Calculated properties

compound; symmetry; system; method; remark; result; expt.
BaMn2Sb2; I4/mmm, #139; -; AM05; -; "a-axis lattice constant 4.309 Å; length of lattice vector c 13.691 Å"; a = 4.397, c = 14.33 Å (tetragonal ThCr2Si2-type, single crystal, 300 K, single-crystal XRD)
omeiite (OsAs2); Pnnm; on the r2SCAN structure; DD-RSH-CAM with spin-orbit coupling; -; calculated minimum direct band gap 1.38 eV; -
KAsSe2; Cc, #9; -; revPBE; -; ΔEf -0.6 eV per atom; -
A15 Ti3Au; -; -; MACE-MPA-0 (a learned potential that was trained on PBE), at its own relaxed structure and not DFT's; -; ΔEf -0.4 eV per atom; -
Cs2AgInCl6 double perovskite; Fm-3m; -; BEEF-vdW; -; a-axis lattice constant 10.808 Å; a = 10.481 Å (cubic double perovskite (elpasolite), powder XRD)
tetrahedrite Cu12Sb4S13; -; -; optB88-vdW; -; total magnetic moment per atom 0.0 μB per atom; -
MnBr2; P-3m1; -; r²SCAN; -; Mn spin moment 4.51 μ_B; ordered moment = 5 μB (trigonal, for Mn, 1.35 K)
marcasite-type FeSe2; Pnnm, #58; -; B3LYP; -; bulk modulus B0 90 GPa; bulk modulus = 121.6 GPa (marcasite type (ferroselite), single crystal, 298 K, second-order Birch-Murnaghan fit to 46 GPa, X-ray diffraction under pressure)
L12 CrPt3; Pm-3m; -; B3LYP; -; a-axis lattice constant 3.977 Å; a = 3.873 Å (diffraction)
K3Cr2P3S12; P21/c, #14; -; optB88-vdW; "it relaxed far from the starting structure; in its own antiferromagnetic order"; total magnetic moment per atom 0.0 μB per atom; -
half-Heusler ErPdBi; -; -; revPBE+D3; -; volume 24 Å³/atom; -
perovskite TbScO3; -; -; HSE06+D3; 4f levels left out; calculated energy gap 6.4 eV; TbScO3 (Pnma): optical gap = 5.61 eV (extrapolated as a direct edge, at an unstated temperature, by spectroscopic ellipsometry, on a film)
CaCl2-type CaBr2; Pnnm, #58; -; HSEsol; -; ΔEf -2.2 eV per atom; formation enthalpy = -683.2 kJ/mol (single crystal, 298.15 K, solution calorimetry)
Ba4Ag3Ge20; Pm-3n, #223; -; r²SCAN+rVV10; -; "speed of sound for longitudinal waves 4.07 km/s; transverse acoustic velocity 2.14 km/s; TD 248 K"; Debye temperature = 240 K (type-I clathrate, diffraction, single-crystal XRD ADPs)
rutile MnF2; P42/mnm; -; GGA-PBEsol; of the electrons alone, at long wavelengths; "refr. index 1.74; birefringence Δn 0.0185"; refractive index = 1.4 (single crystal, at 6000 nm), size of the birefringence = 0.029 (at 632 nm)
alpha-BeH2; Ibam; -; BLYP; -; volume 9 Å³/atom; volume = 8.09 Å³/atom (diffraction)
scheelite-type LiLuF4; -; -; optB86b-vdW; -; ΔEf -3.8 eV per atom; -
rocksalt AgCl; Fm-3m, #225; -; MS2; -; volume 21 Å³/atom; volume = 21.33 Å³/atom (diffraction)
rocksalt NaF; -; -; r²SCAN-L; without LO-TO splitting; highest-frequency Γ mode without LO–TO splitting 262 1/cm; highest zone-centre phonon = 250.5 cm⁻¹
half-Heusler ZrNiSn; F-43m, #216; -; revPBE+D3; -; ΔEf -0.7 eV per atom; -
half-Heusler NbFeSb; -; -; B3LYP; -; total magnetic moment per atom 0.0 μB per atom; -
alpha-Al2O3; R-3c, #167; single point on the r2SCAN geometry; evGW0; -; calculated minimum direct band gap 9.97 eV; band gap = 9.0 eV (sapphire)
La3CuGeSe7; P63, #173; -; HSEsol; -; ΔEf -1.6 eV per atom; -
B1 RbCl; -; -; r²SCANh; -; bulk modulus B0 17 GPa; bulk modulus = 15.6 GPa (rocksalt, 293 K)